Experiment gives CdAgKS2 (alloy, P-3m1) a band gap of 1.92 eV (diffuse reflectance). At the HSE06 level, CdAgKS₂ (No. 13) shows a calculated electronic band gap of 2.90 eV.
According to PBE0-1/3, ordered Mg₀.₁₂₅Zn₀.₈₇₅Te (No. 121) has a calculated electronic band gap of 3.38 eV.
According to evGW0@r2SCAN, Pb₃SeTe₂ (No. 164) has a calculated electronic band gap of 1.08 eV.
At the HSE06 level, VLiKF₆ (No. 149) shows a calculated electronic band gap of 3.16 eV.
According to HSE06+D3, C₆H₁₆B₂Cl₄N₂ (No. 2) has a calculated electronic band gap of 7.43 eV.
At the PBEsol level, LiLa2FeO6 (R-3) (-1% biaxial strain in the (11-20) plane) (remark: not the ground state) shows a calculated electronic band gap of 0.53 eV.
At the GW (G₀W₀@PBEsol) level, C₁₅H₁₀O₂ (No. 2) shows a calculated electronic band gap of 3.61 eV.
According to HSE03, FeCuBr₂I₂ (No. 1) ((001)-plane biaxial strain: +2%, cell clamped out of plane) has a calculated electronic band gap of 1.81 eV.